- Rb2SnAs2 (rubidium tin arsenide) (Ibam): r2SCAN+rVV10 ρ 4.07 g/cm³, energy above the lowest-energy combination of other phases -21 meV atom⁻¹, crystal binding energy relative to isolated atoms 2.80 eV atom⁻¹
- alpha-WB (I41/amd): r2SCAN cell volume per atom 10.4 Å³ per atom; vs measured: volume = 10.27 Å³/atom (diffraction)
- Os2NbAl intermetallic (Fm-3m): r2SCAN G-modulus 150 GPa, Young's modulus 381 GPa
- C3H3PN2 (Cm): r2SCAN+D4 ρ 1.34 g/cm³, energy above the lowest-energy combination of other phases 506 meV atom⁻¹
- CaAlF5 (calcium pentafluoroaluminate) (C222_1): PBE ΔEf -3.67 eV atom⁻¹
- RbVO2 (rubidium vanadium oxide) (I-42d): PBE cell volume per atom 17.4 Å³ per atom
- NaCa2N6 (sodium calcium nitride) (I4/mmm): r2SCAN+rVV10 ρ 2.78 g/cm³, energy above the lowest-energy combination of other phases 29 meV atom⁻¹, crystal binding energy relative to isolated atoms 4.32 eV atom⁻¹, Fermi-level density of states 0.49 per eV per atom
- Lu2Hf2O7 (C2/m): r2SCAN cell volume per atom 12.3 Å³ per atom
- RaIn2Te4 (I422): r2SCAN+rVV10 ΔEf -0.93 eV atom⁻¹
- Ni9Bi intermetallic (I4/mmm), double counting: fixed, kelvin: 600: PBEsol+DMFT at 600 K with a fixed double counting, paramagnetic gap in the paramagnetic DMFT spectral function 0.0 eV, DMFT mass enhancement 2.2, Sommerfeld constant per formula unit calculated within DMFT 163.8 mJ/(mol K²), maximum persistent local magnetic moment along one axis in the paramagnetic state (DMFT) 0.3 μ_B, largest instantaneous local magnetic moment along one axis from DMFT 1.04 μ_B
- LuAgSn (P63mc): PBE magnetic moment per atom 0.00 μ_B/atom
- Tl2AgSbSe4 (I-42m): r2SCAN+rVV10 calculated band gap 0.71 eV
- Zr3Te2S4 (P3m1): HSE06 calculated band gap 0.00 eV
- ScCrHfO5 (scandium chromium hafnium oxide) (Cc): PBE highest magnetic moment on any atom 2.34 μ_B, saturation magnetization 0.00 T, energetic preference for ferromagnetism over the lowest-lying alternative ordering -1.3 meV per magnetic atom
- CoMoO(PO4) (C2/c): HSE06 calculated minimum vertical gap between the valence and conduction bands 2.05 eV, ρ 4.72 g/cm³
- SnRu2O2Cl4 (C2/m): r2SCAN cell volume per atom 19.1 Å³ per atom
- Na5AuBi2 intermetallic (Pmm2): r2SCAN+rVV10 calculated band gap 0.40 eV
- CdAuI3 (cadmium gold iodide) (R3): PBE ρ 3.40 g/cm³, energy above the lowest-energy combination of other phases 11 meV atom⁻¹, crystal binding energy relative to isolated atoms 1.94 eV atom⁻¹
- BaMg2F6 (Fm-3m): HSE06 calculated minimum vertical gap between the valence and conduction bands 9.59 eV, ρ 3.94 g/cm³, energy above the lowest-energy combination of other phases 27 meV atom⁻¹
- Yb3Ga4Al5 intermetallic (P4/mmm): r2SCAN bulk modulus B0 72 GPa
- CsSrSb (P4/nmm): r2SCAN+rVV10 magnetic moment per atom 0.00 μ_B/atom
- Li2BaO2 (lithium barium oxide) (Pnma): r2SCAN magnetic moment per atom 0.00 μ_B/atom
- Sc(CN2)Cl (Cmmm): r2SCAN ΔEf -1.24 eV atom⁻¹
- Tl3HgCl5 (thallium mercury chloride) (Fm-3m): r2SCAN+rVV10 ρ 5.07 g/cm³, energy above the lowest-energy combination of other phases 120 meV atom⁻¹, crystal binding energy relative to isolated atoms 2.59 eV atom⁻¹
- NaYF4 (sodium yttrium fluoride) (P3): PBE magnetic moment per atom 0.00 μ_B/atom
- SrEuGa4H4 (strontium europium gallium hydride) (P-3m1): r2SCAN ΔEf -0.52 eV atom⁻¹
- CuAlBr4 (P-42c): r2SCAN ρ 3.87 g/cm³, energy above the lowest-energy combination of other phases -33 meV atom⁻¹, crystal binding energy relative to isolated atoms 3.12 eV atom⁻¹
- MnBeSi (manganese beryllium silicide) (Imm2): r2SCAN magnetic moment per atom 0.00 μ_B/atom
- Cs2CuHg2O4 (cesium copper mercury oxide) (P-1): r2SCAN+rVV10 highest magnetic moment on any atom 0.62 μ_B, saturation magnetization 0.00 T, energetic preference for ferromagnetism over the lowest-lying alternative ordering -2 meV per magnetic atom
- LuHf2N2 (lutetium hafnium nitride) (R-3m): r2SCAN magnetic moment per atom 0.00 μ_B/atom
- LaCo3 (R-3m): r2SCAN energetic preference for ferromagnetism over the lowest-lying alternative ordering -16 meV per magnetic atom
- HgNi3SbO8 (R-3m): r2SCAN+U (remark: the magnetic order is undecided) highest magnetic moment on any atom 1.06 μ_B, saturation magnetization 0.06 T, modulus of the electron spin polarization P(EF) 100 %, energetic preference for ferromagnetism over the lowest-lying alternative ordering -2 meV per magnetic atom